First-principles data

1. CGe2Si5 (space group R3m, rhombohedral), arsenic on the germanium site (As_Ge) (site 2 of 2), 1/8 substitution: WC (remark: doubtful: it includes the strain energy of another functional's geometry) energy of substitution 0.07 eV
2. ordered Co2Si0.5Ge0.5 (space group P2_1/m, monoclinic): GGA-PBEsol minimum interatomic distance 2.274 Å
3. chalcopyrite GaCuSe2, germanium on the gallium site (Ge_Ga), 1/8 substitution: r²SCAN calculated occupied-unoccupied gap 0.000 eV
4. NaBa3SbO6 (space group R-3c): LDA V/N 16.1 Å^3/atom
5. NbTaTiC3 (space group Cm, monoclinic), ε_biaxial = +0.75%, strain plane (10-10): GGA-PBE D(E) averaged from about 0.4 eV below to about 0.4 eV above EF 0.312 states/eV per atom
6. BaCl2, (001) film, about 9 Å thick, with I for the outermost Cl: optB88-vdW E_vac − E_VBM 6.62 eV
7. 2H-AlP, (11-20)-oriented surface, film thickness 9.7 Å: WC calculated minimum direct band gap 1.840 eV; vs observed: bulk AlP (F-43m): smallest direct gap = 3.62 eV
8. 1T-PtSe2 (space group P-3m1), under -2% of biaxial strain in the (0001) plane: PBE+D3(BJ) lattice constant a 3.696 Å, cell length c 4.961 Å; vs observed: unstrained PtSe2 (1T, P-3m1): a = 3.728, c = 5.081 Å